DFT results

| Compound | Space group | System | Method | Result | observed |
|---|---|---|---|---|---|
| tetragonal ordered In$_{0.25}$Al$_{0.75}$P$_{0.5}$As$_{0.5}$ | P$\bar{4}$m2 | - | PBEsol | lowest ω$_{opt}$(Γ) (< 0 if imaginary) 55.42 1/cm; isotropic average of the lattice thermal conductivity tensor at 300 K 16.30 W/(m K); κ$_{L}$ (⊥ c, 300 K) 19.71 W/(m K); phonon thermal conductivity along the c-axis at 300 K 9.492 W/(m K); lattice thermal conductivity (κ$_{xx}$ + κ$_{yy}$ + κ$_{zz}$)/3 at 300 K with one isotope per element 16.32 W/(m K) | - |
| 2H-S$_{2}$Sn | P$\bar{3}$m1 | +1.6% biaxial strain in the (0001) plane | PBEsol on HSE06 bands + spin-orbit coupling | spherically averaged electron mobility μ$_{n}$ (300 K) 71.07 cm²/Vs; electron mobility at 300 K averaged over directions in the strained plane 74.31 cm²/Vs; electron mobility μ$_{⊥}$ (perpendicular to the strained plane, T = 300 K) 64.61 cm²/Vs; Tr(μ$_{h}$)/3 at T = 300 K 23.26 cm²/Vs; average μ$_{h}$ in the strain plane at 300 K 6.856 cm²/Vs; hole mobility μ$_{h}$ normal to the plane of strain at 300 K 56.06 cm²/Vs | unstrained S2Sn (P-3m1): electron mobility = 51.5 cm²/(V s) (295 K, Hall mobility, highest value in a review's table) |
| D022-TiGa3 | I4/mmm | - | PET-OMAD-S (machine-learned potential) | G$_{VRH}$ 67.97 GPa; E$_{VRH}$ 167.7 GPa; C$_{11}$ 186.7 GPa; C$_{12}$ 95.04 GPa; C$_{13}$ 46.35 GPa; C$_{33}$ 197.0 GPa | - |
| rhombohedral LiS$_{2}$Sc | R$\bar{3}$m | - | PBEsol | directionally averaged hole effective mass (harmonic mean) 0.488 m_0 | - |